r2SCAN meta-GGA run on Ba1 N2 Nb4 O3 in #139 finished: calculated bandgap = 0.00 eV
HSE06+D3 run on ordered Sb2Se0.75S2.25 in #2 finished: calculated bandgap = 1.63 eV
HSE06 hybrid DFT run on Ce1 O4 Th1 in #186 finished: calculated bandgap = 3.11 eV
r²SCAN+rVV10 run on CuCd2InSe4 in I-42m finished: calculated bandgap = 0.29 eV [measured: CuCd2InSe4 (alloy, F-43m): band gap = 1.05 eV]
HSE06 hybrid DFT run on Cd7 Cu16 Gd1 In1 S8 Sn7 Te24 in #8 finished: calculated bandgap = 0.69 eV
HSE06 hybrid DFT run on Ag2ZrSiO5 in Pnna finished: calculated bandgap = 2.64 eV
r2SCAN meta-GGA run on Nb1 O20 V7 in #1 finished: calculated bandgap = 2.00 eV
r2SCAN meta-GGA run on ScF3 (scandium fluoride) in #62 finished: calculated bandgap = 6.53 eV
r2SCAN meta-GGA run on Mg50 Y3 Zr1 in #156 finished: calculated bandgap = 0.00 eV
HSE06 hybrid DFT run on Na2 S6 Ta2 W1 in #36 finished: calculated bandgap = 1.49 eV
HSE06 hybrid DFT run on PbPdO2 (lead palladium oxide) in #74 finished: calculated bandgap = 0.85 eV
r2SCAN meta-GGA run on Mn2B (dimanganese boride) in #63 finished: calculated bandgap = 0.00 eV [measured: Mn2B (phase not stated): band gap = 0 eV (a metal, no gap)]
HSE06+D3 run on Al7 P8 S32 Tl1 in #81 finished: calculated bandgap = 3.07 eV
r²SCAN+U run on YBi11W4Te4O42 in P1 finished: calculated bandgap = 2.03 eV
HSE06 hybrid DFT run on Hf3Zr3O10Se2 in P21/c finished: calculated bandgap = 1.65 eV
HSE06 hybrid DFT run on Ba1 Hg1 Te2 in #205 finished: calculated bandgap = 2.88 eV